ordered TiSe0.5S0.5 in #44 | LAK (remark: doubtful: it includes the strain energy of another functional's geometry) | formation enthalpy -1.28 eV atom⁻¹
cassiterite (tin(IV) oxide) | PBEsol | formation enthalpy -1.78 eV atom⁻¹; vs measured: formation enthalpy -580.7 kJ/mol (tetragonal, 298 K)
ordered In0.75Al0.25N in #156 | PBEsol | formation enthalpy -0.28 eV atom⁻¹
ordered Ga0.75Al0.25As0.25P0.5Sb0.25 in #38 | LDA (remark: doubtful: it includes the strain energy of another functional's geometry) | formation enthalpy -0.34 eV atom⁻¹
Y2Sc4AlN7 in R3m | LAK (remark: doubtful: it includes the strain energy of another functional's geometry) | formation enthalpy -1.83 eV atom⁻¹
ordered WS0.5SeTe0.5 in #156, P3m1 order with 5% unlike pairs | LDA (remark: doubtful: it includes the strain energy of another functional's geometry) | formation enthalpy -0.55 eV atom⁻¹
Ti2Al3C4 in P63/mmc | PET-OMAD-S (machine-learned potential) | formation enthalpy -0.44 eV atom⁻¹
ordered Mg0.5Zn0.5O in #156, P3m1 order with 17% unlike pairs | LDA | formation enthalpy -2.36 eV atom⁻¹
Sb2WO6 in #41 | PBEsol | formation enthalpy -1.78 eV atom⁻¹
ordered Ge0.75Si0.25O2 in #12 | PW91 (remark: doubtful: it includes the strain energy of another functional's geometry) | formation enthalpy -1.86 eV atom⁻¹
ordered In0.6Al0.4As0.4Sb0.6 in #160 | PET-OMAD-S (machine-learned potential) | formation enthalpy -0.12 eV atom⁻¹
InMgGe in #216 | r2SCAN | formation enthalpy 0.01 eV atom⁻¹
In2AlSc3N6 in #157 | LDA (remark: doubtful: it includes the strain energy of another functional's geometry) | formation enthalpy -1.38 eV atom⁻¹
MoSnS2Se2 in #8 | PBE (remark: doubtful: it includes the strain energy of another functional's geometry) | formation enthalpy -0.29 eV atom⁻¹
LiMn6In3Sb3 in P-6m2 | PBE (remark: doubtful: it includes the strain energy of another functional's geometry) | formation enthalpy 0.07 eV atom⁻¹
Ga3As2Sb in #156 | PET-OMat-S (machine-learned potential) | formation enthalpy -0.24 eV atom⁻¹
SnHfPb2O6 in #25 | vdW-DF-cx (remark: doubtful: it includes the strain energy of another functional's geometry) | formation enthalpy -2.13 eV atom⁻¹
Ni2PAs in C2/m | PBE (remark: doubtful: it includes the strain energy of another functional's geometry) | formation enthalpy -0.35 eV atom⁻¹
ordered In0.5Ga0.5Sb in #156 | PBEsol | formation enthalpy -0.07 eV atom⁻¹
ordered Zr0.25Hf0.75Si2 in #21 | rSCAN (remark: doubtful: it includes the strain energy of another functional's geometry) | formation enthalpy -0.50 eV atom⁻¹
stannic selenide in #194 | PBE+D3 (remark: doubtful: it includes the strain energy of another functional's geometry) | formation enthalpy -0.15 eV atom⁻¹; vs measured: SnSe2 (P-3m1): formation enthalpy -120 kJ/mol, or -0.43 eV/atom (298 K, thermochemical tables)
Al2B4N5As in Amm2 | rev-vdW-DF2 | formation enthalpy -0.50 eV atom⁻¹
GeSi2O6 in #5 | PBE | formation enthalpy -2.37 eV atom⁻¹
Mg3Cd4HgSe8 in Pm | revPBE+D3 | formation enthalpy -0.81 eV atom⁻¹